1. PbSnTe2 [Amm2]: HSE06 computed smallest direct gap 1.076 eV
2. In₆PSb₅ [Pmm2]: HSE06 computed smallest direct gap 0.184 eV
3. GaHf₂O₆Rb [P4/mmm], biaxially strained by +3% in the (110) plane: GLLB-SC computed smallest direct gap 4.399 eV
4. NaScO2 [R-3m]: GW (G₀W₀@PBE) computed smallest direct gap 3.284 eV
5. Hg₃Te₇Zn₄ [R3m], R3m chemical order, 14% hetero-pairs: HSE06 computed smallest direct gap 0.631 eV
6. Br₂ClCs₂Hg₂I₃ [Pm], under uniaxial strain of -1.6% in the [001] direction: r2SCAN computed smallest direct gap 2.533 eV
7. lead hafnate (PbHfO₃) [Ima2], +1.5% [001]/[010] shear strain: PBE0 computed smallest direct gap 4.082 eV; vs observed: unstrained PbHfO3 (perovskite, Pbam): band gap 3.4 eV (optical measurement)
8. BaPb₄Te₅ [Immm]: SCAN computed smallest direct gap 1.399 eV
9. AgAsSr [I4₁md]: HSE06 computed smallest direct gap 0.491 eV, shear modulus (Hill average) 24.23 GPa, Young's modulus (Hill average) 63.13 GPa, energy relative to the P-6m2 structure 19.04 meV/atom, Poisson's ratio (Hill average) 0.303, longitudinal speed of sound in a polycrystal 3.837 km/s
10. hafnium titanate (HfTiO₄) [P4̄2₁m]: WC computed smallest direct gap 2.492 eV
11. Al₇As₃P₂Sb₂ [Cm]: HSE06 computed smallest direct gap 1.305 eV
12. K₂NaO₉Ta₃ [P3̄m1], biaxially strained by -2.4% in the (0001) plane: HSE06 computed smallest direct gap 3.846 eV, energy relative to the unstrained cell 17.78 meV/atom, mean in-plane stress, positive in tension -9.425 GPa
13. C2H12Ga2N2 [P21/c]: rMS-RPBEl computed smallest direct gap 5.465 eV
14. AgLuS₂ [I4₁md], at 1.5 GPa: DD-r2SCANH computed smallest direct gap 3.541 eV
15. Ge₃PbSSe₃ [Cm]: TPSSh computed smallest direct gap 0.586 eV
16. BaPd2S4 [P21/m], +1.6% biaxial strain in the (001) plane, other dimensions held: TASK computed smallest direct gap 1.520 eV
17. Mg₂Pb₅Se₂Te₅ [R3m]: r2SCAN computed smallest direct gap 0.931 eV
18. C₁₀H₁₂N₂ [Cc], at 1 GPa: GW (G₀W₀@r2SCAN) computed smallest direct gap 5.009 eV
19. Kr [P63/mmc], at 1 GPa: DD-RSH-CAM computed smallest direct gap 12.07 eV; vs observed: Kr (solid, Fm-3m) at ambient pressure: band gap 11.7 eV
20. Hg2Be2SeTe3 [P3m1]: HSE06 computed smallest direct gap 0.467 eV
21. SrBrCl [Cmmm]: r2SCAN computed smallest direct gap 5.487 eV
22. N₃Sr₃V [Cmcm], cell parameters taken from Sr₃NbN₃: HSE06 computed smallest direct gap 2.010 eV
23. AgScTe₂ [I4̄2d]: HSEsol computed smallest direct gap 2.418 eV
24. C2H8CdI2N4Se2 [P21/c]: HSE06+D3 computed smallest direct gap 4.123 eV
25. AlAs₄Ga₃ [Cm]: PBEsol computed smallest direct gap 0.608 eV; vs observed: Ga0.75Al0.25As (alloy, F-43m): band gap 1.81 eV (film, 300 K, direct, reflectivity)
26. C6H6N2O2Se [P-1]: M05-2X computed smallest direct gap 6.210 eV
27. HITeZr [R3m]: HSE06+D3(BJ) computed smallest direct gap 2.434 eV, hole mass (harmonic mean over directions) 0.539 m_e
28. Pb₂SrTe₃ [P3̄m1]: N12-SX computed smallest direct gap 1.758 eV
29. Al₂Cu₄In₂S₆SeTe [P1], at 1.5 GPa: HSE06 computed smallest direct gap 1.901 eV
30. HfIn₂MgN₄ [P2/m]: sX-LDA computed smallest direct gap 2.708 eV, median energy of the optical transitions 6.482 eV
31. rhombohedral double perovskite Ba₂BiO₆Ta, under uniaxial strain of -2.4% in the [112̄0] direction: LDA (remark: doubtful: the cells may differ in a second way, such as a distortion that only some of them made, so their differences needn't come from the stated change) computed smallest direct gap 2.344 eV; vs observed: Ba2BiO6Ta (R-3): band gap 3.2 eV (film, 40 nm, optical absorption)
32. γ-nitrogen: r2SCAN computed smallest direct gap 7.799 eV; vs observed: N2 (Pa-3): optical gap 8.5 eV (film, 6 K, VUV absorption)